Computed values

crystal & space group & system & theory & remark & result & observed \\
\hline
gallium orthoarsenate (GaAsO₄) & C222₁ & - & DFT-LDA & - & volume 13.6 Å³/atom & GaAsO4 (P3121): volume = 13.63 Å³/atom (293 K, diffraction) \\
Hf₂N₆Ti₃Zr & P3̄m1 & - & GGA-PBEsol & - & lowest optical phonon at the zone centre (negative if imaginary) 83.43 cm⁻¹; resistivity from phonons at 300 K (in the basal plane) 17.44 μΩ cm; resistivity from phonons at 300 K (along c) 19.28 μΩ cm; electron-phonon coupling constant λ 0.692; electrons' mean free path at 300 K 4.300 nm & - \\
Ca₂IO₆Rb & R3̄ & - & GGA-PBEsol & - & static dielectric constant 9.2 & - \\
Mn₈Pd & I4/mmm & - & PET-OMat-S (machine-learned potential) & - & formation energy 0.05 eV/atom & - \\
Fe₆GeSn & P4/mmm & - & GGA-PBEsol & without LO-TO splitting & highest zone-center phonon 277 cm-1 & - \\
AlHfIrOs & F4̄3m & - & RPA@r2SCAN & - & formation energy -0.85 eV/atom & - \\
MoNi₃ & P6₃/mmc & - & MACE-MPA-0 (machine-learned potential) & - & bulk modulus 205 GPa & - \\
AlOSc₃ & P6₃/mmc & - & GGA-PBEsol & - & lowest optical phonon at the zone centre (negative if imaginary) 103.3 cm⁻¹; resistivity from phonons at 300 K (in the basal plane) 145.5 μΩ cm; resistivity from phonons at 300 K (along c) 51.30 μΩ cm; electron-phonon coupling constant λ 0.426; electrons' mean free path at 300 K 2.093 nm & - \\
BaKLaO₆W & F4̄3m & - & HSE & - & formation energy -2.74 eV/atom & - \\
AgCuGeHgSe₄ & I4̄ & -1% biaxial strain in the (100) plane & N12 & - & energy relative to the unstrained cell 0.948 meV/atom; mean in-plane stress, positive in tension -0.554 GPa & - \\
Al₃In₃PSb₅ & P3m1 & - & r²SCAN & - & volume 30.6 Å³/atom & - \\
Ca₂GaZn & Fm3̄m & - & GGA-PBEsol & without LO-TO splitting & highest zone-center phonon 195 cm-1 & - \\
Cd₅MgTe₆ & R3 & - & LAK & - & calculated smallest direct gap 1.655 eV & - \\
FeO₆Sr₂Ta & Fm3̄m & - & GGA-PBEsol & not the ground state & density of states within about 0.2 eV of the Fermi level 0.197 states/eV per atom; spin polarisation near the Fermi level 10.33 %; largest spin moment on one atom 3.809 μB & - \\
HgZn2S2Te & P3m1 & - & Stillinger-Weber (force field) & - & elastic constant C44 25.87 GPa; Poisson's ratio (Hill average) 0.333; longitudinal speed of sound in a polycrystal 4.655 km/s; transverse speed of sound in a polycrystal 2.328 km/s; elastic Debye temperature 267.6 K & - \\
AgAu₅ & P6̄2m & - & HSE & - & calculated band gap 0.00 eV & - \\